First-principles data

MgGeZn4O6 in P3, No. 143, in the MgCdZn4O6 lattice by HSE (remark: doubtful: a control may not isolate what it is meant to, or may not be quite as described) → calculated bandgap 2.25 eV
Fe2CoNi3 in P2/m, No. 10 by HSE → calculated bandgap 0.00 eV
ordered Sc2Se1.5Te1.5 in R-3m, No. 166, (0001) in-plane biaxial strain of +0.75% by HSE06+D3 → calculated bandgap 1.18 eV
TiZn2Al5 in C2/m, No. 12, (010) in-plane biaxial strain of -2% by HSEsol → calculated bandgap 0.00 eV
14H-SiC by DSH → calculated bandgap 2.97 eV [measured: SiC (4H polytype, P63mc): band gap 3.26 eV]
Cs2ThI6 in Fm-3m, No. 225 by GGA-PBEsol → calculated bandgap 2.97 eV
Li3GaN2 in Ia-3, No. 206, (110) in-plane biaxial strain of -3% by GGA-PBEsol → calculated bandgap 2.46 eV [measured: unstrained Li3GaN2 (cubic, Ia-3): band gap 4.15 eV]
Sc3CuSiS7 in P63, No. 173, +1.12% [1-100]/[11-20] shear strain by HSE → calculated bandgap 2.60 eV
Y2FeCoGe4 in C2, No. 5, atomic ordering with Amm2 symmetry by HSE → calculated bandgap 0.00 eV
Sr3PbS4 in P4/mmm, No. 123 by HSE → calculated bandgap 1.86 eV
C9H8ClNO3 in P-1, No. 2 by optB86b-vdW → calculated bandgap 3.15 eV
TiRhCu2 in I4/mmm, No. 139, uniaxial strain ∥ [100]: +3% by GGA-PBEsol → calculated bandgap 0.00 eV
SrLa3Mg4 in P4/mmm by mBEEF → calculated bandgap 0.00 eV
HfTaS2Se2 in C2/m, No. 12 by HSE06+D3(BJ) → calculated bandgap 0.00 eV
RbMgCrCl6 in P312, No. 149, opposite spins on successive (10-10) layers by HSE → calculated bandgap 4.27 eV
MoAlO2 in R-3m, at 12 GPa by HSE → calculated bandgap 0.00 eV
Zn6S3Se2Te in R3m, No. 160, +1.5% [0001]/[1-100] shear strain by HSE → calculated bandgap 1.26 eV
Ruddlesden-Popper Ba4Zr3S10 in I4/mmm, No. 139, uniaxial strain ∥ [110]: +3% by r²SCAN → calculated bandgap 0.72 eV
ZnWO4 in Pnc2, No. 30 by r²SCAN → calculated bandgap 2.83 eV
CaAl2As2 in R-3m, No. 166 by HSE → calculated bandgap 0.79 eV
Zr5TaSi4 in P4/m, No. 83 by SCAN → calculated bandgap 0.00 eV
ordered AgBS0.5Se1.5 in P1, No. 1, ordering with P1 symmetry, 50% of pairs unlike by LDA → calculated bandgap 1.86 eV
Cu2HgGeS4 in Pmn21, No. 31, at a pressure of 12 GPa by Hartree-Fock → calculated bandgap 8.61 eV [measured: Cu2HgGeS4 (high-temperature orthorhombic, Pmn21) at ambient pressure: band gap 1.6 eV]
C8H32B6CrO2 in P21/c, No. 14, at a pressure of 6 GPa by GGA-PBEsol (remark: not the ground state; doubtful: the run may have ended in a false, metastable or unconverged electronic or spin state) → calculated bandgap 0.93 eV
Cd5HgS5Te in P3m1, No. 156, at a pressure of 8 GPa by PBE0 (remark: doubtful: the result may owe much to the strain of another method's geometry) → calculated bandgap 1.19 eV
Cu3AsS3Se in Amm2, No. 38 by HSE (remark: doubtful) → calculated bandgap 0.45 eV
Sc4RuAg3 in P4/mmm, No. 123 by r2SCAN-L → calculated bandgap 0.00 eV
AgNCO in Cmcm by r2SCAN+rVV10 → calculated bandgap 2.19 eV [measured: optical gap 4.0 eV (optical)]
Bi2O2Te in I4/mmm by AM05 → calculated bandgap 0.00 eV
FePd2Ni in P2/m, No. 10 by GGA-PBEsol → calculated bandgap 0.00 eV
Zn2Hg2SSe3 in P3m1, +2.4% biaxial strain in the (0001) plane, other dimensions held by B3PW91 → calculated bandgap 1.02 eV
LaN2 in Fm-3m, No. 225 by r2SCAN-L → calculated bandgap 0.00 eV